Simulation summary

Crystal & Symmetry & Case & Functional & net spin moment [Bohr magnetons per atom] & experimental value \\
\hline
Fe₅Co₂Ni₅ & C2/m & applied [010]–[001] shear of +1.12% & r2SCAN meta-GGA & 1.79 & - \\
Ni₂Co₃Ru₅ & Amm2 & Amm2 configuration, 30% heteroatomic pairs & r2SCAN meta-GGA & 0.74 & - \\
MoAu₄ & C2/m & biaxially strained by +1% in the (010) plane & rMS-RPBEl & 0.00 & - \\
BiTl2FeO6 & P1 & spins 120° spiral & HISS & 0.00 & - \\
Fe₂AlB₂ & Cmmm & +3.6% [100] uniaxial strain & HSE06 hybrid DFT & 0.64 & unstrained Fe2AlB2 (Cmmm): saturation moment per atom = 0.48 μB (2 K, saturation magnetisation) \\
beta-USi₂ & - & (10-10) biaxial strain, ε∥ = +3%, ε⊥ = 0 & PBEsol+SOC & 0.40 & - \\
Mn₄Pt₂CuAg & C222 & (001) biaxial strain, ε∥ = +3%, ε⊥ = 0 & DFT (PBEsol) & 0.02 & - \\
Mn₄HgGaC₂ & P-6m2 & magnetic ordering: ferromagnetic & r2SCAN meta-GGA & 1.28 & - \\
CoNi₃In₂ & Cm & - & HSE06 hybrid DFT & 0.52 & - \\
RuCo₃Ag & R3m & - & rSCAN & 1.34 & - \\
Ag₂RuBr₆ & R-3 & - & HSE06 hybrid DFT & 0.22 & - \\
CaCu₂VS₄ & I-42m & under 3 GPa pressure & DFT (PBEsol) & 0.12 & - \\